formula, symmetry, case, method, remark, result, measured
ordered Cd0.25Zn0.75Se0.125S0.125Te0.75, "Cm, monoclinic", -, PBEsol, -, calculated minimum direct band gap 0.782 eV, -
MoF6 (molybdenum hexafluoride), "Pnma, orthorhombic", +1.5% axial strain in the [001] direction, HSE06+D3(BJ), -, calculated minimum direct band gap 5.783 eV, -
ordered Cs0.5Rb0.5O, "C2/c, monoclinic", keeping the CsKO2 lattice, LAK, -, calculated minimum direct band gap 2.554 eV, -
CuNa2Cl3, "I4/mmm, tetragonal", -, TASK, -, calculated minimum direct band gap 2.940 eV, -
B2PN, Amm2, -, HSE12s, -, calculated minimum direct band gap 1.885 eV; median optical transition energy 4.765 eV, -
BiK3As6Se12, "P-3, trigonal", +1% axial strain in the [1-100] direction, PBEsol, -, calculated minimum direct band gap 1.356 eV, -
Na2TiF6 (sodium hexafluorotitanate), "P-31m, trigonal", -, DD-PBE0, -, calculated minimum direct band gap 10.37 eV, -
CsGeS3, "P-1, triclinic", keeping the CsSnS3 lattice, HSE06, -, calculated minimum direct band gap 2.547 eV, -
CuMgKO2, "P2/c, monoclinic", -, PBEsol, -, calculated minimum direct band gap 1.543 eV, -
ordered Ba0.25Sr0.5Ca0.25S, "Cmmm, orthorhombic", (001) plane strained biaxially by -2%, PBEsol+D3, -, calculated minimum direct band gap 1.975 eV, -
Ru2Si3 (ruthenium sesquisilicide), "P-4c2, tetragonal", keeping the Pt2Si3 lattice, HSE06, -, calculated minimum direct band gap 0.511 eV, "unstrained Ru2Si3 (tetragonal, P-4c2): band gap = 0.44 eV (high-temperature phase, above 1200 K, high-temperature resistivity)"
GaCsSe2, "C2/c, monoclinic", -, DD-r2SCANH, -, calculated minimum direct band gap 4.405 eV, -
MgBeZn4S6, Cm, "+2% uniaxial strain along [100], other dimensions held", GW (G0W0 from HSE06), -, calculated minimum direct band gap 4.395 eV, -
Mg2Cd2ZnSe5, Imm2, on the lattice of Mg2Cd2ZnS5, HSE06, -, calculated minimum direct band gap 2.875 eV; median optical transition energy 7.098 eV, -
C6H2Br2N2O, "P2_12_12_1, orthorhombic", under 3 GPa pressure, HSE12s, -, calculated minimum direct band gap 2.545 eV; mh* (harmonic average over directions) 4.574 m0, -
InGeS3, C2/m, -, evGW0@r2SCAN, -, calculated minimum direct band gap 2.357 eV, -
PbFBr, "Cmcm, orthorhombic", -, rVV10, -, calculated minimum direct band gap 2.813 eV, -
Bi2Ba2O5, "P2_1/c, monoclinic", "+1.5% [010] uniaxial strain, lateral dimensions fixed", r2SCANh, -, calculated minimum direct band gap 3.037 eV, -
ordered Ba0.5Sr0.5AgAuSnSe4, "P2, monoclinic", -, TASK, -, calculated minimum direct band gap 1.352 eV, -
CdPb5SeTe5, "P3m1, trigonal", (0001) plane strained biaxially by -0.8%, r2SCAN, -, calculated minimum direct band gap 1.054 eV, -
Nb2Ca3O8, "R-3m, rhombohedral", -, PBEsol0, -, calculated minimum direct band gap 6.413 eV, -
ZnPbIn2Cl6, "R-3, rhombohedral", keeping the In2PbMnCl6 lattice, PBEsol, -, calculated minimum direct band gap 2.505 eV, -
Pt2SnSe6, "C2/m, monoclinic", -, rev-vdW-DF2, -, calculated minimum direct band gap 0.843 eV, -
ordered Mg0.4Cd0.6Te, "I-4m2, tetragonal", -, HSE06, -, calculated minimum direct band gap 2.126 eV; Hill-averaged shear modulus GH 14.21 GPa; E_VRH 37.97 GPa; elastic stiffness constant C11 61.52 GPa; elastic stiffness constant C12 21.90 GPa; elastic stiffness constant C13 32.53 GPa, "Mg0.4Cd0.6Te (alloy, F-43m): band gap = 2.35 eV (film, 5 K)"
ordered AgCuAl0.5In0.5GaSe2Te2, "C2, monoclinic", "+2% equibiaxial strain in (100), other strain components zero", PBEsol, doubtful: the gap is so narrow that the bands may be crossed or inverted, calculated minimum direct band gap 0.115 eV, -
ordered Ba0.25Ca0.75O3, "C2, monoclinic", -, vdW-DF3-opt2, -, calculated minimum direct band gap 2.385 eV, -
Sn2Si5C, "I-4, tetragonal", (001) plane strained biaxially by +1.2%, PBE0, -, calculated minimum direct band gap 1.457 eV, -
FrKGaAgCl6, F-43m, on the lattice of FrKScAgCl6, WC, -, calculated minimum direct band gap 1.072 eV, -
InSbS2, "C2/m, monoclinic", keeping the InSbSe2 lattice, HSE06, -, calculated minimum direct band gap 1.224 eV, -
arsenopyrite-type rhodium diantimonide, -, -1.2% axial strain in the [100] direction, r2SCAN, doubtful: the gap is so narrow that the bands may be crossed or inverted, calculated minimum direct band gap 0.216 eV, -
HgCd2Mg3Te6, "Cm, monoclinic", +1.5% axial strain in the [100] direction, M06-SX, -, calculated minimum direct band gap 1.920 eV, -
W3Se3S2Te, "Cm, monoclinic", -, PBEsol, -, calculated minimum direct band gap 1.307 eV, -